In₂LaN₃ [P3̄m1] by PET-OMat-S (machine-learned potential) → elastic constant C44 52.92 GPa
NiSi₄Zr₃ [Pm] by SevenNet-0 (machine-learned potential) → bulk modulus 141 GPa
fluorite-type nickel disilicide, -1.5% uniaxial strain along [001] by DFT (r2SCAN) → theoretical band gap E_g 0.00 eV
La2ZnTi3O10 [I-4m2] by PET-OMat-S (machine-learned potential) → atomic volume 12.6 Å3/atom
wurtzite GaAs [P63mc] by DFT (PBEsol) → polycrystalline shear modulus in the Voigt-Reuss-Hill approximation 42.61 GPa, isotropic Young's modulus in the Voigt–Reuss–Hill (VRH) scheme 106.1 GPa, elastic constant C11 132.4 GPa, elastic constant C12 44.96 GPa, elastic constant C13 29.01 GPa; vs measured: GaAs (F-43m): shear modulus = 46.6 GPa, Young's modulus = 119 GPa (single crystal)
Ge₂S₅SbSc [P3m1] by rVV10 (remark: doubtful) → effective mass of electrons 0.73 mₑ
2H-tin disulfide [P3̄m1] by PBE+D3(BJ) → minimum optical phonon frequency ω_min at the Γ point (imaginary modes negative) 200.6 cm-1
AgRu₃Si₂ [P6/mmm] by vdW-DF-cx → total magnetic moment per atom 0.24 μB/atom
CaSe₄Sn₂Zn [P4mm] by optB88-vdW → DOS within ~0.2 eV of E_F 0.221 states/eV per atom
GeRu₄Si₃ [R3], -1.5% biaxial strain in the (0001) plane by DFT (r2SCAN) → elastic strain energy 8.804 meV/atom, mean biaxial stress (tension positive) -7.074 GPa
BeCd₃S₂Se₂ [P3m1] by DFT (r2SCAN) → direction-averaged hole mass m_h (harmonic mean) 0.422 mₑ
Mo₂NiW [Cmm2], +0.8% uniaxial strain along [100] by EAM (force field) (remark: doubtful: it relaxed to a cell whose proportions differ from the given one's by over 8%) → atomic volume 15.0 Å3/atom
C₆NbSi₅ [P3m1], +0.8% biaxial strain in the (0001) plane by GFN1-xTB (tight binding) → atomic volume 11.9 Å3/atom
CdS₂Te₂Zn₃ [P4̄m2], -0.8% biaxial strain in the (001) plane by DFT-LDA (remark: doubtful) → direction-averaged hole mass m_h (harmonic mean) 0.228 mₑ
Pb3Ti2SnO9 [Pm], +1.5% biaxial strain in the (001) plane by DFT (PBEsol) → direction-averaged hole mass m_h (harmonic mean) 0.595 mₑ, elastic strain energy 3.741 meV/atom, mean biaxial stress (tension positive) 3.264 GPa
GaAlN2 [P3m1], -2.25% uniaxial strain along [0001] by GW (G₀W₀@PBE) → theoretical direct gap E_g,dir 4.189 eV
Ru3Rh [P-6m2], on the lattice of Ru3Co by DFT (PBEsol) (remark: doubtful) → ρ_0 × λ (∥ c) 5.850 10⁻¹⁶ Ω m²
LiNaNb₂O₆ [R3], +1% biaxial strain in the (0001) plane by MACE-MPA-0 (machine-learned potential) → atomic volume 12.2 Å3/atom
S₂Se₂VW [P3m1], +2% biaxial strain in the (0001) plane by DFT-LDA → total magnetic moment per atom 0.09 μB/atom
dihafnium nitride [P4₂/mnm] by PET-OMat-S (machine-learned potential) → atomic volume 15.5 Å3/atom
2H-CuGaO2 [P63/mmc], +3% biaxial strain in the (0001) plane by DFT (PBEsol) (remark: without LO-TO splitting) → maximum zone-center phonon frequency (no LO-TO splitting) 736 cm-1; vs measured: unstrained CuGaO2 (rhombohedral delafossite, R-3m): highest zone-centre phonon = 729 cm⁻¹ (Raman spectroscopy)
Ga2InP3 [P3m1] by DFT (r2SCAN) → direction-averaged hole mass m_h (harmonic mean) 0.234 mₑ
AsB₂Ga₂N₃ [Pmm2], at 4 GPa by rVV10 → longest center-to-vertex distance in the B coordination polyhedron 1.686 angstrom, volume change -9.982 %
GaInO₃ [Cm], +3% uniaxial strain along [010], other dimensions held by DFT (PBEsol) → direction-averaged hole mass m_h (harmonic mean) 2.323 mₑ, elastic strain energy 7.771 meV/atom, longitudinal stress in uniaxial tension (+) or compression (−) 7.098 GPa